Calculated properties

CaNiPN (1 0 0) (P4/nmm, tetragonal), 5.4 Å slab; HSEsol (remark: doubtful: it includes the strain energy of another functional's geometry); specific surface energy: 1.37 J/m²
anticotunnite Li2O, Ir(Li) defect (3-fold site), 6.25% Ir doping; HSE06 hybrid DFT; calculated largest gap near EF: 3.823 eV; calculated energy gap between occupied and unoccupied states: 3.823 eV; vs experiment: undoped Li2O (Fm-3m): optical gap 6.6 eV (optical absorption)